DFT results

Calculations on ZnLi₂Br₃Cl (space group Cm) with vdW-DF-cx (remark: doubtful) yield a hole eff. mass (directional harmonic avg.) of 1.820 m0.
With r2SCAN meta-GGA, we obtain for Al₂Mo₃W₃C₄ (space group P-3m1) an E_f of 0.0 eV/atom.
With DFT (PBEsol), we obtain for Nb₂Hf₂CN₃ (space group Pmmm) a compression modulus of 294 GPa.
Calculations on InFrO₂ (space group I-42d) (uniaxial strain ∥ [100]: -1%) with SCAN+rVV10 yield an average volume per atom of 21 Å^3/atom.
With HSE06 hybrid DFT, we obtain for CsKS (space group P4/nmm) a unit-cell edge length a of 5.142 angstrom, a c of 8.278 angstrom, a density of 3.097 g/cc and an average nearest-neighbor distance ⟨dNN⟩ of 3.250 angstrom.
Calculations on Au₅Mo (space group Cmmm) with r2SCAN meta-GGA (remark: not the ground state) yield a density of 17.00 g/cc, an average nearest-neighbor distance ⟨dNN⟩ of 2.845 angstrom, a unit-cell edge length a of 4.288 angstrom, a lattice constant b of 12.14 angstrom, a c of 4.055 angstrom and a mean bond length between the Mo site and its 12 nearest neighbours of 2.908 angstrom.
With r2SCAN meta-GGA, we obtain for SnScLa₂N (space group P4/mmm) a theoretical energy gap of 0.0 eV.
Calculations on Sr2SnAgN (space group P4/mmm) with HSE06 hybrid DFT yield an average volume per atom of 25 Å^3/atom.
With DFT (PBEsol), we obtain for Mg₂SSe (space group R-3m) (biaxial ε∥ = -2%, (0001) plane) a strain energy per atom of 8.191 meV atom⁻¹ and a ⟨σ∥⟩ (tension positive) of -3.294 GPa.
With r2SCAN meta-GGA, we obtain for ScCsS₂ (space group P6₃/mmc) (uniaxial strain ∥ [1-100]: -1.5%) (remark: without LO-TO splitting) a highest Γ-point phonon frequency of 367 cm⁻¹.
Calculations on Ti₃S₃Se₂Te (space group R3) (uniaxial strain ∥ [0001]: +3.6%) with HSE06+D3(BJ) yield a theoretical energy gap of 0.0 eV.
Calculations on Al₂In₂AsP₃ (space group P-4m2) with PET-OMAD-S (machine-learned potential) yield a GH of 34.17 GPa, an isotropic Young's modulus in the Voigt–Reuss–Hill (VRH) scheme of 88.15 GPa, a C11 of 124.0 GPa, a C12 of 31.75 GPa, a C13 of 54.50 GPa and a C33 of 99.81 GPa.
With r2SCAN meta-GGA, we obtain for LiBaTlSb2 (space group I-4m2) a density of 6.317 g/cc, an average nearest-neighbor distance ⟨dNN⟩ of 3.152 angstrom, a unit-cell edge length a of 4.696 angstrom and a mean bond length between the Tl site and its 8 nearest neighbours of 3.167 angstrom.
With r2SCAN meta-GGA, we obtain for CdZn4O5 (space group R3m) an average volume per atom of 13 Å^3/atom.
As measured, Y2Si2O7 (C2/m) has a = 6.9, b = 8.98, c = 4.72 Å (on the paper's own axes). As measured, unstrained Y2Si2O7 (keiviite, monoclinic, thortveitite group, C2/m) has a density of 4.05 g/cm³. With r2SCAN meta-GGA, we obtain for β-Y2Si2O7 (space group C2/m) (+0.75% biaxial strain in the (100) plane) a unit-cell edge length a of 6.851 angstrom, a lattice constant b of 9.059 angstrom, a c of 4.769 angstrom, a density of 3.972 g/cc, an average nearest-neighbor distance ⟨dNN⟩ of 1.744 angstrom and a minimum first-shell distance around O of 1.625 angstrom.
Calculations on Ti8Al2BiSb (space group P-1) with DFT (PBEsol) yield an average volume per atom of 17 Å^3/atom.
Calculations on YSbO₃ (space group R3m) (constrained to the InSbO₃ lattice) with HSE06 hybrid DFT yield a theoretical minimum direct band gap of 4.760 eV.
Experiment gives unstrained CdSe (α, P63mc) a band gap of 1.74 eV (298 K). With r2SCAN meta-GGA, we obtain for wurtzite cadmium selenide (space group P6₃mc) (biaxial ε∥ = -0.5%, (10-10) plane) a theoretical energy gap of 1.1 eV.
Calculations on ZnHgMg₂Se₄ (space group P3m1) with DFT (PBEsol) yield a Debye temperature from elastic wave velocities of 203.6 K.
With r2SCAN meta-GGA, we obtain for Ga₂In₂P₃As (space group Cmm2) (constrained to the In₂Ga₂P₃Sb lattice) a theoretical minimum direct band gap of 0.645 eV.
With DFT (PBEsol), we obtain for BaTiWO6 (space group P312) a Debye temperature from elastic wave velocities of 339.6 K.
With HSE12s, we obtain for AuRh₂Zr (space group P4/mmm) (remark: without LO-TO splitting) a highest Γ-point phonon frequency of 205 cm⁻¹.
With DFT (PBEsol), we obtain for AlCuAg₂ (space group P4mm) (remark: without LO-TO splitting) a highest Γ-point phonon frequency of 266 cm⁻¹.
Calculations on W2CuNi (space group Pmm2) with r2SCAN meta-GGA yield an average volume per atom of 13 Å^3/atom.